r2SCAN gives BrReSb [P-6m2] a net magnetic moment μ of 0.48 μ_B/atom.
r2SCAN predicts that Mn2FeCo [Pmmm] has a net magnetic moment μ of 1.71 μ_B/atom.
AM05 gives TaVSe5 [I4mm] a net magnetic moment μ of 0.11 μ_B/atom.
LDA predicts that FeI3O9 [P63] (remark: not the ground state; doubtful: it relaxed to a cell whose proportions differ from the given one's by over 8%) has a net magnetic moment μ of 0.38 μ_B/atom.
PBEsol gives manganese mononitride (MnN) [I4/mmm] a net magnetic moment μ of 0.00 μ_B/atom.
LAK gives Fe4Ni5Pt [P2/m] (ε_biax = -4.5% in the (100) plane) a net magnetic moment μ of 1.56 μ_B/atom.
PBEsol predicts that Co3Cu [I4/mmm] (ε_biax = +1.6% in the (110) plane) has a net magnetic moment μ of 1.26 μ_B/atom.
r2SCAN gives CsCl-type GdMg a net magnetic moment μ of 3.96 μ_B/atom. Experiment gives it a net moment of 2.5 μB/atom (roughly, the net moment of a canted state, at a low temperature, by magnetisation measurements).
PBEsol gives L10 FeNi (ε_biax = -1% in the (001) plane) a net magnetic moment μ of 1.55 μ_B/atom. As measured, unstrained FeNi (alloy, Fm-3m) has a saturation moment per atom of 1.64 μB (magnetic induction).
PBEsol gives spinel Ni2O4Zn (ferromagnetic) a net magnetic moment μ of 0.28 μ_B/atom.
r2SCAN predicts that CrN2Ti [P4/mmm] has a net magnetic moment μ of 0.64 μ_B/atom.
LDA (VWN) gives Au4CeSi2 [Cmmm] a net magnetic moment μ of 0.10 μ_B/atom.